paraelectric SbSI [Pnma]; an optimally tuned hybrid (PBE-based, with a spin-orbit correction); calculated energy difference ΔEg between the smallest direct and fundamental band gaps using the optimally tuned (OT) hybrid 0.13 eV
trigonal LaHfNbO6 [No. 149]; GGA-PBE; formation enthalpy -3.20 eV/atom
tetragonal TbIrAl4Si2 [No. 123], without spin polarization; GGA-PBE; mean atomic volume 17.9 Å³ per atom
tetragonal ThUTe2 [No. 123]; GGA-PBE; crystallographic density Dx 10.92 g/cm3; energy above the convex hull of competing phases 164 meV/atom; E_coh per atom 5.09 eV/atom; total DOS at the Fermi energy 1.79 per eV per atom
tetragonal Hf3Au2 [No. 136]; GGA-PBE; formation enthalpy -0.39 eV/atom
triclinic Fe7O12 [No. 2]; r²SCAN+U; formation enthalpy -1.43 eV/atom
rhombohedral Mg4Bi3 [No. 161]; GGA-PBE; mean atomic volume 26.6 Å³ per atom
monoclinic SFMO (Sr2FeMoO6) [No. 12]; r²SCAN+U; crystallographic density Dx 5.61 g/cm3; vs expt.: Sr2FeMoO6 (double perovskite, P4/mmm): density 5714 kg/m³, or 5.714 g/cm³
trigonal cadmium pyrovanadate (Cd2V2O7) [No. 162]; r²SCAN+U; mean atomic volume 16.6 Å³ per atom; vs expt.: Cd2V2O7 (P-1): volume 12.79 Å³/atom (296 K, diffraction)
hexagonal ThIn [No. 189]; r²SCAN; crystallographic density Dx 8.68 g/cm3; energy above the convex hull of competing phases 279 meV/atom; E_coh per atom 4.31 eV/atom; total DOS at the Fermi energy 0.98 per eV per atom
Li4SrN2 [I41/amd]; r²SCAN; mean atomic volume 13.8 Å³ per atom
rhombohedral SrNi3O6 [No. 146]; r²SCAN+rVV10; net spin moment 0.00 μB per atom